DFT results

Formula, Symmetry, System, Method, Remark, Result, expt.
TiV2C2, Immm, "(010) surface, 6.0 Å film", PBEsol, -, E_vac − E_F 4.10 eV, -
wurtzite MnSe, -, "(10-10) face, 10.8 Å thick film", HSE06, not the ground state, calculated energy band gap 1.98 eV, "MnSe (P63mc): band gap = 3.5 eV (nanostructure, optical gap)"
Li2Cu2TiS4, I-42m, "(001) surface, 11.2 Å film", r2SCAN, -, ionization energy 3.92 eV, -
LiNaS, "P4/nmm, No. 129", "Pb_{Na} center, 6.25% Pb-doped", r2SCAN, -, cell length a 4.012 Å; unit-cell parameter c 6.642 Å; average distance from the dopant site to its 9 nearest neighbors 3.014 Å; change in average atomic volume 2.288 %, -
Sn3AlAu4Sr2, "P-4m2, No. 115", "V_{Au}^× center (site 2 of 3), 30-atom host supercell, chemical potentials taken from the elemental phases", HSE06, doubtful: it includes the strain energy of another functional's geometry, E_f 1.06 eV, -
Co7Nb2, "C2/m, No. 12", "(001) face, 5.8 Å thick film", PET-OMat-S (machine-learned potential), doubtful, surface energy per unit area 2.44 J/m2, -
Y2Rh3Sn5, P21, "Cd substituting for Sn (site 5 of 5), 1 in 20", HSE06, -, substitution energy E_sub 1.19 eV, -
Cd2STe, "Pmc2_1, No. 26", "(010) face, 15.0 Å thick film", LDA, -, ionization energy 5.42 eV, -